We ran PBEsol+SOC on HfZr2GeS8 (space group C222) and found that its computed direct band gap is 0.518 eV. We ran HSE06+D3(BJ) on C<sub>2</sub>H<sub>6</sub>Cl<sub>5</sub>TaTe (space group Cmc2<sub>1</sub>, No. 36) and found that its computed direct band gap is 2.728 eV and its directionally averaged hole effective mass (harmonic mean) is 1.704 m₀. When B4PAsSb2 (space group Pmm2) is calculated with HSE, the computed direct band gap is 0.918 eV. We ran MN12-SX on MgY<sub>2</sub>SiO<sub>6</sub> (space group R-3, No. 148) and found that its computed direct band gap is 7.258 eV. When SrTiIrAl (space group F-43m, No. 216) is calculated with GGA-PBEsol, the computed direct band gap is 0.637 eV. We ran HSE on Ba2PbTe3 (space group P-3m1) and found that its computed direct band gap is 2.303 eV, its modulus of rigidity (Hill average) is 18.91 GPa, its E<sub>Hill</sub> is 47.79 GPa, its elastic tensor component C<sub>11</sub> is 57.25 GPa, its elastic tensor component C<sub>12</sub> is 17.14 GPa and its elastic tensor component C<sub>13</sub> is 26.01 GPa. We ran r²SCAN on In<sub>6</sub>MoO<sub>12</sub> (space group R-3, No. 148) and found that its computed direct band gap is 2.753 eV. When MoTe<sub>2</sub> (space group P-6m2, No. 187) (under 2 GPa pressure) is calculated with HSE, the computed direct band gap is 1.473 eV, the directionally averaged hole effective mass (harmonic mean) is 1.603 m₀ and the median of the optical transition energies is 3.723 eV. In experiments on MoTe2 (P63/mmc) at ambient pressure, the smallest direct gap is 1.03 eV (room-temperature photoluminescence). When MgSn5Se6 (space group C2/m) is calculated with HSE, the computed direct band gap is 0.592 eV. When BiAt<sub>3</sub> (space group R-3, No. 148) is calculated with HSE06+D3(BJ), the computed direct band gap is 2.398 eV and the directionally averaged hole effective mass (harmonic mean) is 0.674 m₀. When CsCoC<sub>4</sub>O<sub>4</sub> (space group I-4, No. 82) ((001) biaxial strain, ε = -1.5%) is calculated with DD-r²SCANH, the computed direct band gap is 6.829 eV. We ran CAM-B3LYP on RbAgC<sub>2</sub> (space group P4/mmm, No. 123) and found that its computed direct band gap is 6.711 eV. When Ca<sub>4</sub>SbS<sub>2</sub>Cl (space group I4/mmm, No. 139) is calculated with TPSSh, the computed direct band gap is 1.904 eV. When AuCl3 (space group P21/c) is calculated with rev-vdW-DF2, the computed direct band gap is 1.119 eV. We ran sX-LDA on ScPb<sub>2</sub>TaO<sub>6</sub> (space group P4/mbm, No. 127) and found that its computed direct band gap is 2.353 eV. When CdSiN<sub>2</sub> (space group I-42d, No. 122) is calculated with HSE, the computed direct band gap is 3.670 eV and the directionally averaged hole effective mass (harmonic mean) is 0.974 m₀.